Calculated properties

TiSnS4 (Imma), SL with (m, n) = (1, 1) / PET-OMat-S (machine-learned potential) / cell volume per atom: 22 Å³/atom
HfRuSi (P-6m2) / hybrid DFT (HSE06) / cell volume per atom: 16 Å³/atom
IrPtSi2 (Pmc21), SL with (m, n) = (3, 3) / hybrid DFT (HSE06) / cell volume per atom: 14 Å³/atom
CaPbP2 (I-42d) / DFT (r2SCAN) / cell volume per atom: 29 Å³/atom
ZrTaC2 (R-3m), SL with (m, n) = (1, 1) / DFT (r2SCAN) / cell volume per atom: 12 Å³/atom
CaMgTaN3 (C2) / DFT (r2SCAN) / cell volume per atom: 14 Å³/atom
LaYAl2O6 (P4/mmm), 2 + 2 superlattice / DFT (r2SCAN) / cell volume per atom: 10 Å³/atom
NbPt3 (I4/mmm) / DFT (PBEsol) / cell volume per atom: 15 Å³/atom [lab value: NbPt3 (P21/m): volume = 15.35 Å³/atom (diffraction)]
RuBC (Pmm2), 1 + 1 superlattice / MACE-MPA-0 (machine-learned potential) / cell volume per atom: 9 Å³/atom
ordered BaMg2Zn0.5Cd0.5Au (P4mm), SL with (m, n) = (1, 1) / DFT (PBEsol) / cell volume per atom: 26 Å³/atom
Cr2Co (Fd-3m) / PET-OMat-S (machine-learned potential) / cell volume per atom: 12 Å³/atom
TiIrRhZn (F-43m) / PET-OMat-S (machine-learned potential) / cell volume per atom: 14 Å³/atom
BaSr2TeSe2 (Cc) / DFT (PBEsol) / cell volume per atom: 34 Å³/atom
VMoC2 (P3m1), SL with (m, n) = (4, 4) / PET-OMat-S (machine-learned potential) / cell volume per atom: 10 Å³/atom
Ta4W2TiAl (P4/mmm), SL with (m, n) = (1, 1) / EAM (force field) (remark: doubtful: it relaxed to a cell whose proportions differ from the given one's by over 8%) / cell volume per atom: 17 Å³/atom
ordered Cs0.5Rb0.5BrCl2 (R-3m), SL with (m, n) = (2, 2) / hybrid DFT (HSE06) / cell volume per atom: 34 Å³/atom